First-principles data

Crystal  Space group  System  measured  Theory  Remark  Result
ordered Si₀.₅Ge₀.₅  Pnma, #62  (001) face, 6.8 Å film, hydrogen-capped  -  GGA-PBE  -  E_vac − E_CBM 3.61 eV
W₂MoSi₆  C2/m, #12  -  -  PET-MAD-S 1.6 (machine-learned potential)  -  formation enthalpy -0.36 eV per atom
scheelite SrWO₄  I4₁/a, #88  substitutional vanadium on the tungsten site, 1 in 4  -  r²SCAN  -  a-axis length 5.412 angstrom; lattice parameter c 12.02 angstrom; ⟨dNN⟩ (dopant site, 4-fold coordination) 1.723 angstrom; relative change in volume per atom -0.561 %
BC8 C  -  -  C (diamond): band gap = 5.5 eV (indirect, CVD diamond, EELS)  HSE06@PBE  -  calculated band gap Eg 3.47 eV
spinel MgIn₂O₄  -  -  -  revPBE+D3(BJ)  -  average electron effective mass 0.26 mₑ
ordered ZnS₀.₅Se₀.₅  P3m1, #156  (112̄0) face, 7.8 Å film  -  HSE06@PBE  -  E_vac − E_CBM 3.22 eV
CaAl₂Si₂  P3̄m1, #164  (112̄0) face, 4.1 Å film  -  GGA-PBE  -  E_vac − E_VBM 4.11 eV
Ge3N4  P31c  neutral N vacancy (site 2 of 4), 28-atom cell, Ge-rich  -  PET-MAD-S 1.6+D3(BJ) (machine-learned potential)  -  energy of formation 2.57 eV
zinc-blende ZnTe  -  (110) face, 8.7 Å film  ionisation energy = 5.76 eV ((110) face)  LDA  -  E_vac − E_VBM 5.35 eV
ordered Ga₀.₄Al₀.₆Sb₀.₈As₀.₂  Cm, #8  neutral interstitial aluminum, 30-atom cell, from the pure elements  -  SevenNet-0 (machine-learned potential)  -  energy of formation 1.16 eV
SrCd₂Sb₂  P3̄m1, #164  (112̄0) face, 7.1 Å film  -  GGA-PBEsol  -  E_vac − E_VBM 3.99 eV
LuSi2NbO8  I-4m2  -  -  BLYP  -  calculated largest eigenvalue gap in the neighborhood of the Fermi level 2.739 eV; calculated HOMO-LUMO gap 2.739 eV
FeSi-type RuGe  -  (001) face, 9.7 Å film  -  HSE  -  work function 4.74 eV
moganite (SiO₂)  C2/c, #15  (001) face, 10.3 Å film  SiO2 (phase not stated): mean surface energy = 0.287 J/m² (surface free energy in vacuo)  WC  doubtful: it includes the strain energy of another functional's geometry  γ_surf 2.30 J m⁻²
InAl2As2Sb  P3m1  Se substituting for Sb, 11.1% Se  -  r²SCAN  -  a-axis length 4.196 angstrom; lattice parameter c 10.41 angstrom; ⟨dNN⟩ (dopant site, 4-fold coordination) 2.663 angstrom; relative change in volume per atom -0.809 %
Sc3GaN4  I4/mmm  (100) surface, 6.7 Å film  -  HSE  -  calculated band gap Eg 2.16 eV